Computed values

According to LDA, tetragonal Sr₃Tl (P4/mmm) (remark: doubtful: it relaxed to a cell whose proportions differ from the given one's by over 8%) has an enthalpy of formation of -0.30 eV per atom.
According to CHGNet 0.3.0+D3(BJ) (machine-learned potential), Pb2LiCuS2F2 (P-4m2) (-1.2% biaxial strain in the (001) plane) has a strain energy of 0.777 meV atom⁻¹ and a half-trace of the in-plane stress tensor (compression negative) of -0.698 GPa.
At the AM05 level, tetragonal TaAgGa₂ (P4/mmm) shows a DOS within ~0.2 eV of E_F of 0.293 states/eV per atom and a mean carrier speed at the Fermi energy of 6.295 10⁵ m/s.
According to MS0, tetragonal FeGe₂ (P4/mmm) ((110)-layered antiferromagnetic order) has a DOS within ~0.4 eV of E_F of 0.281 states/eV per atom, a maximum local spin moment of 1.240 μB and a total energy with respect to the ferromagnetically initialised solution of 5.49 meV per Fe atom. In the lab, FeGe2 (I4/mcm) shows an ordered moment of 1.2 μB (for Fe).
At the PBEsol level, Lu4FeZn3 (P4/mmm) shows an enthalpy of formation of -0.24 eV per atom.
According to HSE06, rhombohedral NaBrF₂ (R-3m) (external pressure of 5 GPa) has an average electron effective mass of 0.73 m0.
According to TM, orthorhombic LuCu₂Si (Cmcm) ((100)-plane biaxial strain: +2%) has a DOS within ~0.2 eV of E_F of 0.390 states/eV per atom.
According to r²SCAN, orthorhombic ordered In₀.₄Ga₀.₄Al₀.₂Sb (C222₁) ((001)-plane biaxial strain: +0.5%) has a volume per atom of 31.6 Å3/atom.
According to r²SCAN, monoclinic Au₃AgSn₃ (Cm) (at the lattice parameters of Ni₃AgSn₃) has a DOS within ~0.2 eV of E_F of 0.273 states/eV per atom.
At the LDA level, orthorhombic ordered Mg₀.₇₅Cd₀.₂₅F₂ (Cmmm) ((100)-plane biaxial strain: -1.5%) (remark: doubtful) shows a hole effective mass (harmonic mean over directions) of 1.506 m0.
According to MACE-MPA-0 (machine-learned potential), rhombohedral InN (R3m) has an enthalpy of formation of 0.04 eV per atom. In the lab, InN (wurtzite, P63mc) shows a formation enthalpy of -4.6 kcal/mol, or -0.0997 eV/atom (298 K).
According to r²SCAN, hexagonal Sc₃YN₂ (P6₃/mmc) (+2.4% biaxial (0001) strain at constant perpendicular cell length) has a DOS within ~0.4 eV of E_F of 0.778 states/eV per atom, a strain energy of 16.04 meV atom⁻¹ and a half-trace of the in-plane stress tensor (compression negative) of 6.100 GPa.
According to HSEsol, triclinic C₁₀H₁₄N₄NiO₁₀ (P-1) (external pressure of 6 GPa) (remark: doubtful) has a hole effective mass (harmonic mean over directions) of 4.254 m0.
At the PBEsol level, hexagonal CrC₂ (P6/mmm) (at the lattice parameters of CrB₂) shows an orbital moment of the most magnetic element of -0.026 μB.
According to r²SCAN, CuPt-ordered InAs₀.₅Sb₀.₅ (R3m) (external pressure of 2 GPa) has a DOS within ~0.2 eV of E_F of 0.021 states/eV per atom.
At the r²SCAN level, Pd3ZnO6 (Cmmm) (-0.5% uniaxial strain along [010]) shows a threshold energy for strong absorption (10 per micrometer) of 1.502 eV, a reflectivity at 589 nm of 45.22 %, an index of refraction n for 589 nm light of 4.058, an extinction coefficient at 589 nm of 2.011, an index of refraction n for 193 nm light of 1.513 and an extinction coefficient at 193 nm of 1.614.